Benchmark for SrIn2S4 (Fddd)

Volume
- calculated, DFT-r2SCAN: 26.29 Å³/atom
- calculated, DFT-HSE06: 26.34 Å³/atom
- calculated, r2SCANh: 26.19 Å³/atom
- calculated, r2SCAN+rVV10: 25.72 Å³/atom
- experiment: 25.66 Å³/atom (diffraction)